DFT results

1. Ac2NpPuN6 (P2_1/c): r2SCAN zz component of the Ac electric-field-gradient tensor in its principal axis system -19.8 ×10²¹ V/m², EFG asymmetry parameter η at the Ac site 0.40
2. La6RuTe5 (C2/m): r²SCAN+rVV10 zz component of the Ru electric-field-gradient tensor in its principal axis system -0.66 ×10²¹ V/m², EFG asymmetry parameter η at the Ru site 0.50, magnitude of e²qQ/h at the Ru site 7.30 MHz, highest Ru NQR frequency 2.10 MHz
3. La7Al (Fm-3m): r2SCAN zz component of the Al electric-field-gradient tensor in its principal axis system 0.00 ×10²¹ V/m²
4. BaRh (R-3m): r²SCAN+rVV10 zz component of the Ba electric-field-gradient tensor in its principal axis system -2.58 ×10²¹ V/m², EFG asymmetry parameter η at the Ba site 0.00, magnitude of e²qQ/h at the Ba site 14.7 MHz, highest Ba NQR frequency 7.37 MHz, zz component of the Rh electric-field-gradient tensor in its principal axis system 3.45 ×10²¹ V/m², EFG asymmetry parameter η at the Rh site 0.00
5. CaAuF6 (P-1): r2SCAN zz component of the Ca electric-field-gradient tensor in its principal axis system 0.80 ×10²¹ V/m², EFG asymmetry parameter η at the Ca site 0.62, magnitude of e²qQ/h at the Ca site 0.792 MHz, highest Ca NQR frequency 0.163 MHz
6. V2MoCo (P4/mmm): r2SCAN zz component of the V electric-field-gradient tensor in its principal axis system 1.20 ×10²¹ V/m², EFG asymmetry parameter η at the V site 0.04, magnitude of e²qQ/h at the V site 1.51 MHz, highest V NQR frequency 0.324 MHz, zz component of the Mo electric-field-gradient tensor in its principal axis system -5.80 ×10²¹ V/m², EFG asymmetry parameter η at the Mo site 0.00
7. Ti2Pt2GaAl (P-6m2): r2SCAN zz component of the Ti electric-field-gradient tensor in its principal axis system -3.97 ×10²¹ V/m², EFG asymmetry parameter η at the Ti site 0.00, magnitude of e²qQ/h at the Ti site 23.7 MHz, highest Ti NQR frequency 5.08 MHz, zz component of the Ga electric-field-gradient tensor in its principal axis system 9.54 ×10²¹ V/m², EFG asymmetry parameter η at the Ga site 0.00
8. CsLiZrCl6 (P-31c): r²SCAN+rVV10 zz component of the Cs electric-field-gradient tensor in its principal axis system -6.89 ×10²¹ V/m², EFG asymmetry parameter η at the Cs site 0.00, magnitude of e²qQ/h at the Cs site 0.571 MHz, highest Cs NQR frequency 0.122 MHz, zz component of the Li electric-field-gradient tensor in its principal axis system -0.006 ×10²¹ V/m², EFG asymmetry parameter η at the Li site 0.00
9. CaBi2ScO6 (R3): r2SCAN zz component of the Ca electric-field-gradient tensor in its principal axis system 1.83 ×10²¹ V/m², EFG asymmetry parameter η at the Ca site 0.00, magnitude of e²qQ/h at the Ca site 1.81 MHz, highest Ca NQR frequency 0.387 MHz, zz component of the Sc electric-field-gradient tensor in its principal axis system 2.04 ×10²¹ V/m², EFG asymmetry parameter η at the Sc site 0.00
10. BiCuSnTe3 (P21/m): r²SCAN+rVV10 zz component of the Bi electric-field-gradient tensor in its principal axis system -9.33 ×10²¹ V/m², EFG asymmetry parameter η at the Bi site 0.37, magnitude of e²qQ/h at the Bi site 95.2 MHz, highest Bi NQR frequency 15.7 MHz, zz component of the Cu electric-field-gradient tensor in its principal axis system 6.19 ×10²¹ V/m², EFG asymmetry parameter η at the Cu site 0.32
11. Sr2Au3Zn4Ga (P-4m2): r2SCAN zz component of the Sr electric-field-gradient tensor in its principal axis system 2.05 ×10²¹ V/m², EFG asymmetry parameter η at the Sr site 0.30, magnitude of e²qQ/h at the Sr site 15.1 MHz, highest Sr NQR frequency 2.50 MHz, zz component of the Ga electric-field-gradient tensor in its principal axis system -5.28 ×10²¹ V/m², EFG asymmetry parameter η at the Ga site 0.00
12. CaZnSnAs2 (Cmc2_1): r2SCAN zz component of the Ca electric-field-gradient tensor in its principal axis system 0.93 ×10²¹ V/m², EFG asymmetry parameter η at the Ca site 0.24, magnitude of e²qQ/h at the Ca site 0.917 MHz, highest Ca NQR frequency 0.195 MHz, zz component of the Zn electric-field-gradient tensor in its principal axis system 3.81 ×10²¹ V/m², EFG asymmetry parameter η at the Zn site 0.41
13. Pd5SbTe (P4/mmm): r2SCAN zz component of the Sb electric-field-gradient tensor in its principal axis system -4.05 ×10²¹ V/m², EFG asymmetry parameter η at the Sb site 0.00, magnitude of e²qQ/h at the Sb site 53.2 MHz, highest Sb NQR frequency 16.0 MHz, zz component of the Te electric-field-gradient tensor in its principal axis system 12.5 ×10²¹ V/m², EFG asymmetry parameter η at the Te site 0.00
14. Sc3MgCo2 (P4/mmm): r2SCAN zz component of the Mg electric-field-gradient tensor in its principal axis system -0.79 ×10²¹ V/m², EFG asymmetry parameter η at the Mg site 0.00, magnitude of e²qQ/h at the Mg site 3.78 MHz, highest Mg NQR frequency 1.14 MHz, zz component of the Co electric-field-gradient tensor in its principal axis system 0.56 ×10²¹ V/m², EFG asymmetry parameter η at the Co site 0.00
15. Cu2Si2AsP3 (C2): r2SCAN zz component of the Cu electric-field-gradient tensor in its principal axis system 2.19 ×10²¹ V/m², EFG asymmetry parameter η at the Cu site 0.59, magnitude of e²qQ/h at the Cu site 11.7 MHz, highest Cu NQR frequency 6.16 MHz, zz component of the Si electric-field-gradient tensor in its principal axis system 0.55 ×10²¹ V/m², EFG asymmetry parameter η at the Si site 0.55
16. V2Te (P4/nmm): r²SCAN+rVV10 zz component of the Te electric-field-gradient tensor in its principal axis system -8.98 ×10²¹ V/m², EFG asymmetry parameter η at the Te site 0.00
17. TiNbMo6 (Amm2): r2SCAN zz component of the Ti electric-field-gradient tensor in its principal axis system -0.51 ×10²¹ V/m², EFG asymmetry parameter η at the Ti site 0.38, magnitude of e²qQ/h at the Ti site 3.02 MHz, highest Ti NQR frequency 0.638 MHz, zz component of the Nb electric-field-gradient tensor in its principal axis system -0.68 ×10²¹ V/m², EFG asymmetry parameter η at the Nb site 0.38
18. strontium molybdate (SrMoO4) (Cmcm): r2SCAN zz component of the Sr electric-field-gradient tensor in its principal axis system -4.77 ×10²¹ V/m², EFG asymmetry parameter η at the Sr site 0.22, magnitude of e²qQ/h at the Sr site 35.2 MHz, highest Sr NQR frequency 5.84 MHz, zz component of the Mo electric-field-gradient tensor in its principal axis system -3.37 ×10²¹ V/m², EFG asymmetry parameter η at the Mo site 0.20 [experimental value: SrMoO4 (I41/a): quadrupole coupling 22.8 MHz (for Sr, for ⁸⁷Sr, by nuclear magnetic resonance, on a powder)]
19. Fe2CoNi8 (C2/m): r2SCAN zz component of the Fe electric-field-gradient tensor in its principal axis system 0.17 ×10²¹ V/m², EFG asymmetry parameter η at the Fe site 0.65, zz component of the Co electric-field-gradient tensor in its principal axis system -1.64 ×10²¹ V/m², EFG asymmetry parameter η at the Co site 0.19, magnitude of e²qQ/h at the Co site 16.6 MHz, highest Co NQR frequency 3.55 MHz
20. Ti2CSe (R3m): r2SCAN zz component of the C electric-field-gradient tensor in its principal axis system 0.27 ×10²¹ V/m², EFG asymmetry parameter η at the C site 0.00, zz component of the Se electric-field-gradient tensor in its principal axis system 5.67 ×10²¹ V/m², EFG asymmetry parameter η at the Se site 0.00
21. AgHg2AlTe4 (I-42m): r²SCAN+rVV10 zz component of the Ag electric-field-gradient tensor in its principal axis system 3.71 ×10²¹ V/m², EFG asymmetry parameter η at the Ag site 0.00, zz component of the Al electric-field-gradient tensor in its principal axis system 0.18 ×10²¹ V/m², EFG asymmetry parameter η at the Al site 0.00, magnitude of e²qQ/h at the Al site 0.637 MHz, highest Al NQR frequency 0.191 MHz
22. lead telluride (PbTe) (P6_3/mmc): r²SCAN+rVV10 zz component of the Pb electric-field-gradient tensor in its principal axis system -3.92 ×10²¹ V/m², EFG asymmetry parameter η at the Pb site 0.00, zz component of the Te electric-field-gradient tensor in its principal axis system 6.85 ×10²¹ V/m², EFG asymmetry parameter η at the Te site 0.00
23. Ag2CuGeTe4 (I-4): r²SCAN+rVV10 zz component of the Cu electric-field-gradient tensor in its principal axis system -0.76 ×10²¹ V/m², EFG asymmetry parameter η at the Cu site 0.00, magnitude of e²qQ/h at the Cu site 4.03 MHz, highest Cu NQR frequency 2.01 MHz, zz component of the Ge electric-field-gradient tensor in its principal axis system 0.20 ×10²¹ V/m², EFG asymmetry parameter η at the Ge site 0.00
24. uranyl hydroxide (UO2(OH)2) (Cmce): r²SCAN+rVV10 zz component of the U electric-field-gradient tensor in its principal axis system 98.5 ×10²¹ V/m², EFG asymmetry parameter η at the U site 0.11, zz component of the H electric-field-gradient tensor in its principal axis system 3.46 ×10²¹ V/m², EFG asymmetry parameter η at the H site 0.02, magnitude of e²qQ/h at the H site 0.239 MHz, highest H NQR frequency 0.181 MHz
25. La7In (Fm-3m): r2SCAN zz component of the In electric-field-gradient tensor in its principal axis system 0.00 ×10²¹ V/m²
26. Sr3Pd2Cu4 (C2/m): r2SCAN zz component of the Pd electric-field-gradient tensor in its principal axis system 5.91 ×10²¹ V/m², EFG asymmetry parameter η at the Pd site 0.19, magnitude of e²qQ/h at the Pd site 94.4 MHz, highest Pd NQR frequency 28.1 MHz
27. BaZrP (P4/nmm): r²SCAN+rVV10 zz component of the Ba electric-field-gradient tensor in its principal axis system -7.15 ×10²¹ V/m², EFG asymmetry parameter η at the Ba site 0.00, magnitude of e²qQ/h at the Ba site 40.8 MHz, highest Ba NQR frequency 20.4 MHz, zz component of the Zr electric-field-gradient tensor in its principal axis system 1.69 ×10²¹ V/m², EFG asymmetry parameter η at the Zr site 0.00
28. CuCoPdS4 (Imma): r2SCAN zz component of the Cu electric-field-gradient tensor in its principal axis system -0.16 ×10²¹ V/m², EFG asymmetry parameter η at the Cu site 0.83, magnitude of e²qQ/h at the Cu site 0.830 MHz, highest Cu NQR frequency 0.460 MHz, zz component of the Co electric-field-gradient tensor in its principal axis system -2.97 ×10²¹ V/m², EFG asymmetry parameter η at the Co site 0.24
29. TlH2AsO4 (Fdd2): r2SCAN zz component of the As electric-field-gradient tensor in its principal axis system -8.34 ×10²¹ V/m², EFG asymmetry parameter η at the As site 0.53, magnitude of e²qQ/h at the As site 62.7 MHz, highest As NQR frequency 32.8 MHz
30. VCrRh2 (P4/mmm): r2SCAN zz component of the V electric-field-gradient tensor in its principal axis system -0.98 ×10²¹ V/m², EFG asymmetry parameter η at the V site 0.00, magnitude of e²qQ/h at the V site 1.23 MHz, highest V NQR frequency 0.264 MHz, zz component of the Cr electric-field-gradient tensor in its principal axis system -1.70 ×10²¹ V/m², EFG asymmetry parameter η at the Cr site 0.00
31. La3Zn2In3 (Cmcm): r2SCAN zz component of the Zn electric-field-gradient tensor in its principal axis system 2.00 ×10²¹ V/m², EFG asymmetry parameter η at the Zn site 0.16, magnitude of e²qQ/h at the Zn site 5.90 MHz, highest Zn NQR frequency 1.76 MHz
32. SrAcAgSe3 (P2_1/m): r²SCAN+rVV10 zz component of the Ac electric-field-gradient tensor in its principal axis system -6.05 ×10²¹ V/m², EFG asymmetry parameter η at the Ac site 0.11